DFT results

[DFT-r2SCAN] CaNaAuGeS4 (C2), -4.5% biaxial strain in the (010) plane, other dimensions held (remark: doubtful: two programs disagree under PBEsol): strain energy Es = 34.05 meV/atom
[DFT (LDA)] Al6MnLa (P4/mmm, #123), ferromagnetic: magnetization M = 0.25 μB per atom
[DFT (LDA)] Cd3HgTe4 (Pm-3m): V/N = 26.6 Å3/atom
[DFT-PBEsol] YNaK2Cl6 (R-3, #148), (0001) biaxial strain, ε = -1.5%: median ħω of optical transitions = 9.229 eV, strain energy Es = 1.946 meV/atom, average in-plane stress (σxx + σyy)/2 (tensile > 0) = -0.544 GPa
[MACE-MPA-0 (machine-learned potential)] D019 Ir3W (P63/mmc, #194): V/N = 14.7 Å3/atom [experiment: volume 14.35 Å³/atom (diffraction)]
[TPSS] Li14P2N6O3 (P-3, #147), (0001) biaxial strain, ε = +2.4% (remark: doubtful): harmonic mean of the directional hole effective masses = 2.550 m₀
[MACE-MPA-0 (machine-learned potential)] sinoite (disilicon dinitride oxide): V/N = 12.2 Å3/atom [experiment: volume 11.81 Å³/atom (diffraction)]
[PET-OMAD-S (machine-learned potential)] Sn4Pd (Ccce, #68), (001) biaxial strain, ε = +1%: strain energy Es = 1.416 meV/atom, average in-plane stress (σxx + σyy)/2 (tensile > 0) = 0.934 GPa